DFT results

Task: estimate the r²SCAN result for NiCoY6 (space group Pmc21).
Answer: magnetic moment 0.1 μ_B/atom

Task: estimate the r²SCAN result for Pb3La7O2 (space group Cmmm).
Answer: magnetic moment 0.0 μ_B/atom

Task: estimate the HSE06+D3 result for Li2SiS3 (space group Cmc21).
Answer: magnetic moment 0.0 μ_B/atom

Q: What does PBEsol give for AuBaSb (space group P63/mmc)?
A: The magnetic moment is 0.0 μ_B/atom.

Q: What does r²SCAN give for Ag3Pd6Ge (space group C2/m)?
A: The magnetic moment is 0.0 μ_B/atom.

Q: What does r²SCAN give for Pt7YSb2 (space group I4/mmm)?
A: The magnetic moment is 0.0 μ_B/atom.

Task: estimate the r²SCAN result for ZrY3N4 (space group R-3m).
Answer: magnetic moment 0.0 μ_B/atom

Task: estimate the r²SCAN result for Ni4Al3Ge (space group R3).
Answer: magnetic moment 0.0 μ_B/atom

Task: estimate the r²SCAN result for Pb2BO3Br (space group P321).
Answer: magnetic moment 0.0 μ_B/atom

Q: What does r2SCAN+rVV10 give for La3Ni2Si2N3 (space group I4/mmm)?
A: The magnetic moment is 0.0 μ_B/atom.

Q: What does r2SCAN+U give for CaTiVP3O12 (space group R3c) (remark: the magnetic order is undecided)?
A: The magnetic moment is 0.1 μ_B/atom.

Q: What does r²SCAN give for Zn2CaSr (space group Pmc21)?
A: The magnetic moment is 0.0 μ_B/atom.

Q: What does HSE06 give for PbSnB2O6 (space group R-3)?
A: The magnetic moment is 0.0 μ_B/atom.

Q: What does r2SCANh give for orthorhombic Ag2SO4?
A: The magnetic moment is 0.0 μ_B/atom.

Q: What does r2SCAN+rVV10 give for Sn7Ni2Ca3 (space group Cmmm)?
A: The magnetic moment is 0.0 μ_B/atom.

Task: estimate the r²SCAN result for cubic double perovskite ReMgBa2O6.
Answer: magnetic moment 0.1 μ_B/atom
When it is measured, the saturation moment per atom is 0.0307 μB (2 K, magnetometry at 7 T along the easy [110] axis).